Fe2RhCo (P4/mmm), +2.25% shear strain between [100] and [001] / vdW-DF-C09 / net magnetic moment μ 2.13 μB per atom
InAlN2 (No. 123), keeping the GaAlN2 lattice / PBEsol / average distance from each atom to its closest neighbor 2.070 Å / In-site bond length averaged over the 6 nearest neighbours 2.070 Å
CrB-type calcium monosilicide, -3% uniaxial deformation along [010], cell otherwise fixed / AM05 / calculated VBM–CBM gap 0.00 eV
Cs2Cu3ZrF12 (No. 166) / PBE / largest atomic spin magnetic moment 0.735 μ_B
Cu5S4Se (No. 160) / PET-OMat-S (machine-learned potential) / mean atomic volume 18.2 Å^3/atom
Lu2CdS4 (Fd-3m) / PBEsol / ΔEf -1.70 eV atom⁻¹
W3Ti4MoSi8 (Pm) / r²SCAN / ΔEf -0.39 eV atom⁻¹
Ca2ZnO2Cl2 (No. 139), at 5 gigapascals / PBEsol / a 3.900 Å / unit cell dimension c 13.91 Å / calculated density 3.902 g cm⁻³ / average distance from each atom to its closest neighbor 2.277 Å / d_min(Zn–first shell) 1.950 Å / longest Zn–neighbour distance in the first coordination sphere 1.950 Å
PbBi (No. 123), keeping the NaBi lattice / PBE / bulk modulus 68 GPa
Ca2ScNbO6 (P4/mmm) / BLYP / ΔEf -3.24 eV atom⁻¹
Fe2OTe (No. 166) / PBEsol (remark: not the ground state) / ΔEf -0.20 eV atom⁻¹
Ba2ZrRuO6 (I4/mmm), on the lattice of Sr2ZrRuO6 / optB88-vdW / net magnetic moment μ 0.20 μB per atom
TiNi (nitinol) (No. 129), +3% (001) biaxial strain / optB86b-vdW / mean atomic volume 13.8 Å^3/atom; vs lab value: unstrained TiNi (P21/m): volume 13.70 Å³/atom (diffraction)
Ba2OTe (No. 166) / PBE / bulk modulus 40 GPa
body-centered cubic gold / PBEsol / ⟨vF⟩ 14.02 10⁵ m/s / elastic modulus C11 166.4 GPa / elastic modulus C12 176.4 GPa / elastic modulus C44 70.98 GPa
YScCl6 (No. 146) / HSE06 / calculated direct band gap 5.699 eV